DFT results

According to GGA-PBE, ZrSe3 in P21/m has a lattice constant a of 5.484 Å, a lattice constant b of 3.780 Å, a lattice constant c of 10.306 Å and a cell angle β of 96.09 degrees. Measurements on ZrSe3 (P21/m) find a = 5.415, b = 3.753, c = 9.473 Å (295 K, powder X-ray diffraction, on the paper's own axes). At the revPBE+D3 level, orthorhombic LiGaSe2 shows a lattice constant a of 6.797 Å, a lattice constant b of 8.095 Å and a lattice constant c of 6.512 Å. When it is measured, a = 6.832, b = 8.237, c = 6.535 Å (diffraction, on the paper's own axes). According to revPBE+D3, Heusler Ru2MnGa has a lattice constant a of 5.913 Å. When it is measured, a = 5.992 Å (L21, 298 K). At the PBE+D3 level, Cs2MgSn3Se8 in P212121 shows a lattice constant a of 7.908 Å, a lattice constant b of 12.618 Å and a lattice constant c of 18.462 Å. In the lab, it shows a = 7.905, b = 12.766, c = 18.474 Å (293 K, diffraction, on the paper's own axes). At the LAK level, Co3O4 in Fd-3m shows a lattice constant a of 8.160 Å. Experimentally, it has a = 8.08 Å (powder X-ray diffraction). According to rev-vdW-DF2, tetragonal BiOBr in P4/nmm has a lattice constant a of 3.944 Å and a lattice constant c of 8.202 Å. In experiments on it, a = 3.93, c = 8.13 Å (E0_1 type). At the rev-vdW-DF2 level, YbAgGe in P-62m shows a lattice constant a of 7.099 Å and a lattice constant c of 4.233 Å. Measurements on it find a = 7.05, c = 4.14 Å (ZrNiAl type, 298 K). According to rev-vdW-DF2, NbRh3 in Pm-3m has a lattice constant a of 3.872 Å. When it is measured, a = 3.865 Å (diffraction). At the vdW-DF3-opt2 level, MgAl2O4 spinel in Fd-3m shows a lattice constant a of 8.124 Å. As measured, it has a = 8.08 Å (fcc, 298 K). According to r2SCAN+D3, orthorhombic GeS2 in Fdd2 has a lattice constant a of 11.760 Å, a lattice constant b of 22.523 Å and a lattice constant c of 6.891 Å. Measurements on it find a = 11.66, b = 22.34, c = 6.86 Å (diffraction, on the paper's own axes). According to BLYP, ThOS in P4/nmm has a lattice constant a of 4.033 Å and a lattice constant c of 6.913 Å. Measurements on it find a = 3.963, c = 6.747 Å (tetragonal). According to BEEF-vdW, A15 Cr3Ir has a lattice constant a of 4.697 Å. Experimentally, Cr3Ir (Pm-3n) has a = 4.678 Å (A15). According to vdW-DF-cx, RbInS2 in C2/c has a lattice constant a of 11.074 Å, a lattice constant b of 11.074 Å, a lattice constant c of 15.662 Å and a cell angle β of 100.20 degrees. When it is measured, a = 11.065, b = 11.064, c = 15.58 Å (single crystal, 153 K, single-crystal X-ray diffraction, on the paper's own axes). At the revPBE level, Ba3ZnSb2O9 in P63/mmc shows a lattice constant a of 5.976 Å and a lattice constant c of 14.818 Å. In the lab, it shows a = 5.857 Å (6-layer polytype, 295 K, powder X-ray diffraction). According to B3LYP, Ba3MgNb2O9 in P-3m1 has a lattice constant a of 5.830 Å and a lattice constant c of 7.156 Å. Measurements on it find a = 5.774, c = 7.087 Å (diffraction). According to vdW-DF3-opt2, CsTi3Bi5 in P6/mmm has a lattice constant a of 5.780 Å and a lattice constant c of 9.375 Å. According to LDA, chalcopyrite ZnSiAs2 in I-42d has a lattice constant a of 5.531 Å and a lattice constant c of 10.833 Å. In experiments on it, a = 5.61, c = 10.88 Å (chalcopyrite, 298 K). According to rVV10, chalcopyrite CdGeP2 in I-42d has a lattice constant a of 5.832 Å and a lattice constant c of 11.022 Å. Measurements on CdGeP2 (I-42d) find a = 5.741, c = 10.775 Å (chalcopyrite, 298 K). According to r²SCAN, PrAs in Fm-3m has a lattice constant a of 6.093 Å. Measurements on PrAs (Fm-3m) find a = 6 Å (NaCl type (B1)). At the HSE level, δ-NbNi3 shows a lattice constant a of 4.221 Å, a lattice constant b of 5.028 Å and a lattice constant c of 4.500 Å. Experimentally, NbNi3 (Pmmn) has a = 4.25, b = 5.11, c = 4.54 Å (diffraction, on the paper's own axes). According to optB86b-vdW, B2 RuGa has a lattice constant a of 3.010 Å. In the lab, it shows a = 3.01 Å (CsCl type). At the vdW-DF-cx level, PbBi2S4 in Pnma shows a lattice constant a of 11.641 Å, a lattice constant b of 4.065 Å and a lattice constant c of 14.493 Å. Experimentally, it has a = 11.742, b = 4.081, c = 14.522 Å (diffraction, on the paper's own axes). At the r2SCANh level, vysotskite (PdS) in P42/m shows a lattice constant a of 6.457 Å and a lattice constant c of 6.622 Å. Experiment gives PdS (P42/m) a = 6.429, c = 6.611 Å (tetragonal, single crystal, X-ray diffraction). At the GGA-PBEsol level, Ag8GeS6 in Pna21 (remark: it relaxed far from the starting structure) shows a lattice constant a of 14.923 Å, a lattice constant b of 7.355 Å and a lattice constant c of 10.466 Å. In the lab, it shows a = 15.149, b = 7.476, c = 10.589 Å (diffraction, on the paper's own axes).